r²SCAN+rVV10 gives Sc2NCl2 [R-3m, rhombohedral] an atomic volume of 17.0 Å3/atom.
As measured, Pb2ScNbO6 (alloy, Pm-3m) has a band gap of 3.2 eV (optical absorption edge). HSE06 predicts that rhombohedral lead scandium niobate [R3, rhombohedral] has a calculated smallest valence-to-conduction band separation at the same k-point of 4.03 eV.
In the lab, Rb2GeS3 (C2/m) shows a volume of 30.40 Å³/atom (296 K, diffraction). r²SCAN+rVV10 predicts that Rb2GeS3 [C2/m, monoclinic] has an atomic volume of 32.4 Å3/atom.
r2SCAN gives Si: the Si(001) surface with 2 Ge, 1 Sb and 1 Si added, structure c9624f an energy change from the start of -0.25 eV.
the study of a defect (r²SCAN, against HSE06's band edges) predicts that the H_i defect in wurtzite boron phosphide has an E_f(defect) at EF = (EV + EC)/2 for the most favorable chemical potentials of 3.35 eV.
HSE06 predicts that the thallium silver tantalum telluride Tl2AgTaTe4 [I-42m, tetragonal] has a calculated bandgap energy of 1.08 eV.
r²SCAN+rVV10 gives Tl3ErBr6 [C2] a STH level depth of 1.40 eV and an EST (hole) of 0.52 eV.
r2SCAN predicts that the cesium sodium silver hydride Cs2NaAgH4 [I-4, tetragonal] has a crystal density of 3.91 g/cm³, an energy above the convex hull of competing phases of 19 meV per atom and an atomisation energy per atom of 2.02 eV per atom.
r2SCAN predicts that the barium lanthanum oxide BaLa2O4 [Fd-3m, cubic] has an atomic volume of 20.6 Å3/atom.
r2SCAN gives the Ce-Pa compound Ce3Pa17 [P4/mmm, tetragonal] an atomic volume of 24.5 Å3/atom.
VASP (LAK) predicts that AlAs on GaAs (ε = +0%) with cation-first stacking (remark: positive if it keeps its carrier in the second material) has a VBM offset of 0.577 eV and a CBM offset of 0.106 eV.
r2SCAN predicts that the La-Al compound LaAl4 [Imma, orthorhombic] has a magnetic moment of 0.00 μ_B/atom.
PBEsol predicts that NiRhSb2Te2 [P-1] has a crystal density of 8.29 g/cm³ and a density of states at the Fermi energy of 0.42 per eV per atom.
r2SCAN predicts that interstitial H in SmPd2Si2 [I4/mmm] (remark: 4f moments left out) has an Eb of one added H atom of -0.49 eV, a ΔV_rel(H_i) of 3.0 Å3 and a difference in total cell magnetic moment (with minus without one interstitial H atom) of 0.00 μ_B.
r²SCAN+rVV10 gives antifluorite dimagnesium carbide an E_form of 0.15 eV per atom.
r²SCAN+rVV10 predicts that MgH2F4 [Pmn21, orthorhombic] has a calculated bandgap energy of 8.50 eV.